[LDA] cubic barium aluminum tantalate (Ba2AlTaO6) (Fm-3m), started as R-3: bulk modulus = 191 GPa
[PBEsol] tetragonal Li2BC2 (I4/mmm) (remark: doubtful: the cell is unstable against strain in DFT): elastic tensor component C11 = 17.61 GPa, elastic tensor component C12 = 121.8 GPa, elastic tensor component C13 = 34.70 GPa, elastic tensor component C33 = 244.9 GPa, elastic tensor component C44 = 7.94 GPa
[PBE+D3(BJ)] double perovskite Ba2ScNbO6 (Fm-3m): bulk modulus = 152 GPa
[PBEsol] trigonal ordered Cd0.5Zn0.5O (P3m1), +2% uniaxial strain along [0001], other dimensions held: mean nearest-neighbor separation = 2.030 Å, shortest Zn–neighbor distance in the first coordination shell = 1.952 Å, maximum first-shell Zn–neighbour separation r_max = 2.042 Å
[r2SCAN] orthorhombic MoAg (Cmmm), -2.4% biaxial strain in the (100) plane (remark: doubtful): strain energy E_s = 3.244 meV/atom
[PET-OMat-S (machine-learned potential)] monoclinic ordered RuGe0.5Si0.5 (P2_1/m) (remark: without LO-TO splitting): highest phonon wavenumber at q = 0 (without LO–TO splitting) = 384 cm-1
[PBEsol] B20 MnSi (P213), +3% uniaxial strain along [110]: near-Fermi-level density of states (DOS, window half-width ≈ 0.2 eV) = 0.685 states/eV per atom, electron spin polarization in an energy window around E_F = -46.24 %, largest single-site spin moment (m_max) = 1.075 μ_B; vs experiment: unstrained MnSi (B20, P213): ordered moment 0.4 μB (for Mn, approximate, low-temperature helical phase)
[r2SCAN] Sb2RuCoO6 (P4mm), at 1 GPa: near-Fermi-level density of states (DOS, window half-width ≈ 0.2 eV) = 0.484 states/eV per atom, electron spin polarization in an energy window around E_F = -58.76 %, largest single-site spin moment (m_max) = 2.784 μ_B
[PBEsol] monoclinic MgScSe2I (P2/m), on the lattice of MgAlSe2I: bulk modulus = 30 GPa
[rigid-ion Morse (force field)] MgZn3O4 (Pmm2), -1% biaxial strain in the (001) plane: strain energy E_s = 0.571 meV/atom, avg. in-plane stress (+ = tension) = -0.804 GPa
[PBEsol] orthorhombic ordered TiSi0.5Ge0.5 (Pmmm): unit-cell edge length a = 3.624 Å, unit cell dimension b = 3.764 Å, c-axis length = 4.362 Å, calculated density = 5.482 g cm⁻³, mean nearest-neighbor separation = 2.612 Å, shortest Ge–neighbor distance in the first coordination shell = 2.612 Å
[PET-OMat-S (machine-learned potential)] cubic Ta6NiZn (Pm-3): formation energy from the elements = -0.02 eV/atom
[r2SCAN+SOC] rhombohedral La2Ag17 (R-3m): near-Fermi-level density of states (DOS, window half-width ≈ 0.4 eV) = 0.445 states/eV per atom
[r2SCAN] ScAl3O6 (R3), +2.4% uniaxial strain along [0001]: strain energy E_s = 5.672 meV/atom, tension-positive uniaxial stress = 8.130 GPa
[LDA] monoclinic Ba2PbGeF12 (C2/m) (remark: doubtful: it includes the strain energy of another functional's geometry): formation energy from the elements = -3.11 eV/atom
[r2SCAN] tetragonal Ba3Zr2TiO9 (P4/mmm): electron effective mass m* = 0.77 m₀
[PBEsol] orthorhombic ordered In0.75Ga0.25P (Amm2), +1.5% biaxial strain in the (001) plane, other dimensions held: mean nearest-neighbor separation = 2.477 Å, shortest Ga–neighbor distance in the first coordination shell = 2.414 Å, maximum first-shell Ga–neighbour separation r_max = 2.463 Å
[GFN1-xTB (tight binding)] PbSi5C6 (P3m1): atomic volume = 12.1 Å3/atom
[PBE] trigonal Ga2AlPAs2 (P3m1), -0.5% biaxial strain in the (0001) plane (remark: doubtful): static k value = 13.6
[PBEsol] rhombohedral BiBPAs (R3m): atomic volume = 20.9 Å3/atom
[PET-OMat-S (machine-learned potential)] 21R-SiC (R3m), +3.6% biaxial strain in the (0001) plane: atomic volume = 11.2 Å3/atom; vs experiment: unstrained SiC (P3m1): volume 10.35 Å³/atom (diffraction)
[PBEsol] cubic MoGe (P2_13), +1% biaxial strain in the (001) plane: near-Fermi-level density of states (DOS, window half-width ≈ 0.2 eV) = 0.743 states/eV per atom, strain energy E_s = 3.864 meV/atom, avg. in-plane stress (+ = tension) = 3.962 GPa
[r2SCAN] BAl3N2P2 (Pm): calculated min. direct gap = 1.119 eV
[PBEsol] SnO, sheet (remark: doubtful: it relaxed to a cell whose proportions differ from the given one's by over 8%): lowest zone-center optical phonon frequency (negative if imaginary) = 96.08 cm-1